Computed values

1. CaSc2S4 (space group Pnma): a hybrid's calculation of manganese's light (HSE06 ΔSCF on r²SCAN+U's structure, scaled to measurement) Mn²⁺ photoluminescence (PL) energy 2.05 eV